Simulation summary

[r²SCAN] tetragonal Ga4NAs2Sb in I-4: volume per atom = 20.6 Å3/atom
[HSE] monoclinic CaV2O6 in C2/m: volume per atom = 15.1 Å3/atom
[GGA-PBEsol] trigonal Sn2Ge9Si in P3m1: volume per atom = 24.5 Å3/atom
[MS-B86bl] rhombohedral W2NiAl3 in R-3m: volume per atom = 13.7 Å3/atom
[PBE0] In4NP3 in Cm: volume per atom = 22.7 Å3/atom
[LDA] tetragonal CdZnGe2Sb4 in I-4: volume per atom = 28.7 Å3/atom
[rVV10] orthorhombic B3PN2 in Cmcm: volume per atom = 11.5 Å3/atom
[PET-MAD-S 1.6 (machine-learned potential)] trigonal Pb2SnS2Te in P3m1: volume per atom = 28.7 Å3/atom
[GGA-PBEsol] orthorhombic HgZn2TeSe2 in Imm2: volume per atom = 26.1 Å3/atom
[GGA-PBEsol] orthorhombic LaHfGe in Fmmm: volume per atom = 24.1 Å3/atom
[GGA-PBEsol] Sc2AgZn in P4/mmm: volume per atom = 18.6 Å3/atom
[HSE] cubic AuCu in Pm-3m: volume per atom = 14.8 Å3/atom; vs measured: AuCu (P4/mmm): volume 14.39 Å³/atom (diffraction)
[r²SCAN] hexagonal BaCdOSe in P63mc, under biaxial strain of -0.75% in the (0001) plane: volume per atom = 25.3 Å3/atom
[r²SCAN+rVV10] trigonal HfTaPtSe6 in P3m1: volume per atom = 23.2 Å3/atom
[LDA] monoclinic GeSiS2Se2 in C2: volume per atom = 23.2 Å3/atom
[WC] Na3As in Pm-3m: volume per atom = 44.2 Å3/atom; vs measured: Na3As (P63/mmc): volume 25.17 Å³/atom (diffraction)